DFT results

Within r2SCAN shifted to the HSE06 gap, Li8NpSe6 (R-3, #148) is found to have a n⊥c (λ = 589 nm) of 2.34 and a refractive index at 589 nm for light polarized along c of 2.38.

CaAl2Si2O8 (P-3c1, #165) was studied in r2SCAN, where its me* (∥ ab) equals 0.46 m_0 and its effective electron mass in the c direction equals 0.51 m_0.

K4IrH6 (Im-3m, #229) was studied in r2SCAN, where its DOS at the Fermi level equals 0.21 per eV per atom.

Within r2SCAN+U, Mn4O7 (P-1, #2) is found to have a bulk modulus divided by modulus of rigidity of 2.29, a longitudinal speed of sound of 7.49 km s⁻¹, a speed of sound (transverse waves) of 3.94 km s⁻¹, a vm of 4.40 km s⁻¹, a Debye temperature of 608 K and a κL,min of 1.8 W m-1 K-1.

Within r2SCAN+rVV10, Ba4BiTe3 (Pm-3m) is found to have a R(450 nm) of 23 %, a R(550 nm) of 20 %, a R(633 nm) of 19 % and a R(650 nm) of 19 %.

Within r2SCAN, HfCuZn2 (Cmcm, #63) is found to have a mean Hf Bader volume of 15.1 Å³, a mean Cu Bader volume of 15.2 Å³ and a mean Zn Bader volume of 15.0 Å³.

Li2PbSnCl8 (P-1, #2) was studied in r2SCAN+rVV10, where its energy separation between the two highest valence bands equals 0.31 eV.

LaAsO (P21/m) was studied in r2SCAN, where its single-crystal elastic constant C44 equals 26.3 GPa, its single-crystal elastic constant C55 equals 29.4 GPa, its single-crystal elastic constant C66 equals 49.9 GPa, its single-crystal elastic constant C15 equals -17.4 GPa, its single-crystal elastic constant C25 equals 8.7 GPa and its single-crystal elastic constant C35 equals -33.8 GPa.

Within r2SCAN + SOC, RbBaMoF6 (P-31c) is found to have a magnetic polarization J (spin only) of 0.20 T.

SrTaO2N (Cc, #9) was studied in r2SCAN, where its calculated smallest direct gap equals 1.65 eV and its calculated SOC-corrected band gap equals 1.56 eV. Measurements on SrTaO2N (I4/mcm) find an optical gap of 2.1 eV (powder, diffuse reflectance onset). Measurements on SrTaO2N (alloy, I4/mcm) find a band gap of 2.11 eV.

Sc2AsO2 (I4/mmm, #139) was studied in r2SCAN, where its As 4s PDOS per atom integrated over occupied states equals 1.8, its As 4s-band center vs. EF (occupied states) equals -10.15 eV, its As 4p PDOS per atom integrated over occupied states equals 3.9, its As 4p-band center vs. EF (occupied states) equals -1.86 eV, its Sc 3d PDOS per atom integrated over occupied states equals 1.3 and its Sc 3d-band center vs. EF (occupied states) equals -4.30 eV.

C2H3AgN4 (C2/c, #15) was studied in r2SCAN+rVV10, where its Ag 4d PDOS per atom integrated over occupied states equals 9.8, its occupied Ag 4d band centre relative to the VBM equals -1.57 eV, its C 2p PDOS per atom integrated over occupied states equals 2.8, its occupied C 2p band centre relative to the VBM equals -5.14 eV, its N 2p PDOS per atom integrated over occupied states equals 3.3 and its occupied N 2p band centre relative to the VBM equals -4.54 eV.